DFT results

Within PET-OMat-S (machine-learned potential), RhAl3 (space group Pm-3m) is found to have a longitudinal speed of sound in a polycrystal of 6.262 km/s, a transverse speed of sound in a polycrystal of 3.098 km/s and an elastic Debye temperature of 424.5 K.
double perovskite Cs2AgInBr6 (space group Fm-3m) was studied in PET-OMAD-S (machine-learned potential), where its longitudinal speed of sound in a polycrystal equals 2.860 km/s, its transverse speed of sound in a polycrystal equals 1.437 km/s and its elastic Debye temperature equals 150.3 K.
Within MACE-MPA-0 (machine-learned potential), CoCuAl4O8 (space group F-43m) is found to have a longitudinal speed of sound in a polycrystal of 8.010 km/s, a transverse speed of sound in a polycrystal of 4.219 km/s and an elastic Debye temperature of 655.8 K.
Within PET-OMat-S (machine-learned potential), ScNiSb (space group F-43m) (keeping the LuNiSb lattice) is found to have a longitudinal speed of sound in a polycrystal of 4.942 km/s, a transverse speed of sound in a polycrystal of 3.021 km/s and an elastic Debye temperature of 363.4 K.
inverse perovskite Sc3AlC was studied in r2SCAN meta-GGA, where its longitudinal speed of sound in a polycrystal equals 8.453 km/s, its transverse speed of sound in a polycrystal equals 5.342 km/s and its elastic Debye temperature equals 663.6 K.
Ti (space group P6/mmm) was studied in DFT (PBEsol), where its longitudinal speed of sound in a polycrystal equals 6.529 km/s, its transverse speed of sound in a polycrystal equals 3.650 km/s and its elastic Debye temperature equals 475.4 K. Measurements on Ti (P63/mmc) find a longitudinal speed of sound of 6.1 km/s (isotropic) and a transverse speed of sound of 3.165 km/s (polycrystal, 298 K, ultrasonic). Measurements on Ti (α, A3, P63/mmc) find a Debye temperature of 415 K.
Within DFT (PBE), OsS2 (space group Pa-3) (on the lattice of FeS2) is found to have a longitudinal speed of sound in a polycrystal of 7.484 km/s, a transverse speed of sound in a polycrystal of 4.042 km/s and an elastic Debye temperature of 569.0 K.
wurtzite SiGe (space group P63mc) was studied in GFN1-xTB (tight binding), where its longitudinal speed of sound in a polycrystal equals 5.902 km/s, its transverse speed of sound in a polycrystal equals 3.227 km/s and its elastic Debye temperature equals 375.8 K.
Within MACE-MPA-0+D3(BJ) (machine-learned potential), Ba2ZrPbO6 (space group Fm-3m) is found to have a longitudinal speed of sound in a polycrystal of 5.671 km/s, a transverse speed of sound in a polycrystal of 3.136 km/s and an elastic Debye temperature of 416.1 K.
Ni2AuBi (space group Fm-3m) was studied in MACE-MPA-0 (machine-learned potential), where its longitudinal speed of sound in a polycrystal equals 3.150 km/s, its transverse speed of sound in a polycrystal equals 1.125 km/s and its elastic Debye temperature equals 149.5 K.
half-Heusler TiNiSn was studied in SevenNet-0+D3(BJ) (machine-learned potential), where its longitudinal speed of sound in a polycrystal equals 4.731 km/s, its transverse speed of sound in a polycrystal equals 1.979 km/s and its elastic Debye temperature equals 259.8 K. When it is measured, the Debye temperature is 417 K (calorimetric, low-temperature specific heat).
Within PET-OMAD-S (machine-learned potential), skutterudite RhSb3 is found to have a longitudinal speed of sound in a polycrystal of 4.472 km/s, a transverse speed of sound in a polycrystal of 2.550 km/s and an elastic Debye temperature of 289.5 K.
Within r2SCAN meta-GGA, β-HgS (space group F-43m) is found to have a longitudinal speed of sound in a polycrystal of 3.223 km/s, a transverse speed of sound in a polycrystal of 1.375 km/s and an elastic Debye temperature of 155.5 K. In the lab, HgS (cinnabar, P3121) shows a longitudinal speed of sound of 2.4 km/s and a transverse speed of sound of 1.27 km/s. In the lab, HgS (phase not stated) shows a Debye temperature of 152 K (calorimetric, extrapolated to 0 K).
Within MACE-MPA-0+D3(BJ) (machine-learned potential), cubic BaZrO3 (space group Pm-3m) (keeping the SrZrO3 lattice) is found to have a longitudinal speed of sound in a polycrystal of 7.106 km/s, a transverse speed of sound in a polycrystal of 3.955 km/s and an elastic Debye temperature of 537.2 K. In the lab, unstrained BaZrO3 (Pm-3m) shows a Debye temperature of 544 K (from elastic constants, ultrasonic pulse echo).
Within PET-OMat-S (machine-learned potential), NbSTe (space group F-43m) (remark: doubtful: the cell is unstable against strain in DFT) is found to have a longitudinal speed of sound in a polycrystal of 3.553 km/s, a transverse speed of sound in a polycrystal of 1.650 km/s and an elastic Debye temperature of 189.5 K.
MgCdSc4O8 (space group F-43m) was studied in MACE-MPA-0 (machine-learned potential), where its longitudinal speed of sound in a polycrystal equals 7.209 km/s, its transverse speed of sound in a polycrystal equals 3.808 km/s and its elastic Debye temperature equals 542.0 K.
Within MACE-MPA-0 (machine-learned potential), BaEu3O4 (space group Pm-3m) is found to have a longitudinal speed of sound in a polycrystal of 4.399 km/s, a transverse speed of sound in a polycrystal of 2.615 km/s and an elastic Debye temperature of 328.4 K.
Within DFT (PBEsol), R8 Ge is found to have a longitudinal speed of sound in a polycrystal of 4.565 km/s, a transverse speed of sound in a polycrystal of 2.703 km/s and an elastic Debye temperature of 325.2 K. When Ge (3-layer polytype, Fd-3m) is measured, the Debye temperature is 360 K (calorimetric, fitted where Cm = half of 3R). When Ge (Fd-3m) is measured, the longitudinal speed of sound is 5.41 km/s. When Ge (cubic, Fd-3m) is measured, the transverse speed of sound is 3.2 km/s.
Within MACE-MPA-0 (machine-learned potential), L12 YAl3 (space group Pm-3m) is found to have a longitudinal speed of sound in a polycrystal of 6.519 km/s, a transverse speed of sound in a polycrystal of 4.081 km/s and an elastic Debye temperature of 497.9 K.
rock-salt GeSe (space group Fm-3m) was studied in DFT (PBEsol), where its longitudinal speed of sound in a polycrystal equals 4.765 km/s, its transverse speed of sound in a polycrystal equals 2.918 km/s and its elastic Debye temperature equals 344.9 K.
Within GFN1-xTB (tight binding), ScTi3N4 (space group Pm-3m) is found to have a longitudinal speed of sound in a polycrystal of 7.263 km/s, a transverse speed of sound in a polycrystal of 3.936 km/s and an elastic Debye temperature of 621.8 K.
antifluorite Mg2Ge (space group Fm-3m) was studied in CHGNet 0.3.0 (machine-learned potential), where its longitudinal speed of sound in a polycrystal equals 5.268 km/s, its transverse speed of sound in a polycrystal equals 2.252 km/s and its elastic Debye temperature equals 270.1 K. Experimentally, Mg2Ge (Fm-3m) has a Debye temperature of 492 K (from elastic constants measured by sound velocities at 80-300 K).
Within r2SCAN meta-GGA, inverse perovskite Ba3PbO is found to have a longitudinal speed of sound in a polycrystal of 3.431 km/s, a transverse speed of sound in a polycrystal of 2.061 km/s and an elastic Debye temperature of 211.5 K.
Within Stillinger-Weber (force field), Cd3ZnSe4 (space group P-43m) is found to have a longitudinal speed of sound in a polycrystal of 4.200 km/s, a transverse speed of sound in a polycrystal of 2.366 km/s and an elastic Debye temperature of 263.2 K.
ZrCrN2 (space group P-3m1) was studied in DFT (PBEsol) (remark: not the ground state), where its longitudinal speed of sound in a polycrystal equals 7.999 km/s, its transverse speed of sound in a polycrystal equals 4.674 km/s and its elastic Debye temperature equals 707.4 K.
Within SevenNet-l3i5 (machine-learned potential), KLaTi2O6 (space group Fm-3m) is found to have a longitudinal speed of sound in a polycrystal of 7.710 km/s, a transverse speed of sound in a polycrystal of 4.374 km/s and an elastic Debye temperature of 629.6 K.
Within PET-OMat-S (machine-learned potential), HfZrPtAl (space group F-43m) is found to have a longitudinal speed of sound in a polycrystal of 3.362 km/s, a transverse speed of sound in a polycrystal of 0.692 km/s and an elastic Debye temperature of 89.15 K.
HgAg3 (space group Pm-3m) was studied in CHGNet 0.3.0 (machine-learned potential), where its longitudinal speed of sound in a polycrystal equals 2.619 km/s, its transverse speed of sound in a polycrystal equals 0.933 km/s and its elastic Debye temperature equals 118.1 K.
CoNiAl2 (space group Fm-3m) was studied in MACE-MPA-0 (machine-learned potential), where its longitudinal speed of sound in a polycrystal equals 6.904 km/s, its transverse speed of sound in a polycrystal equals 3.709 km/s and its elastic Debye temperature equals 541.4 K.
antiperovskite Ti3TlN was studied in r2SCAN meta-GGA, where its longitudinal speed of sound in a polycrystal equals 4.760 km/s, its transverse speed of sound in a polycrystal equals 1.337 km/s and its elastic Debye temperature equals 185.0 K.
NiAg3 (space group Pm-3m) (keeping the PtAg3 lattice) was studied in PET-OMat-S (machine-learned potential), where its longitudinal speed of sound in a polycrystal equals 3.346 km/s, its transverse speed of sound in a polycrystal equals 1.570 km/s and its elastic Debye temperature equals 204.5 K.
A15 Nb3Si (space group Pm-3n) was studied in PET-OMat-S (machine-learned potential), where its longitudinal speed of sound in a polycrystal equals 5.757 km/s, its transverse speed of sound in a polycrystal equals 2.771 km/s and its elastic Debye temperature equals 361.8 K. When it is measured, the Debye temperature is 310 K (A15).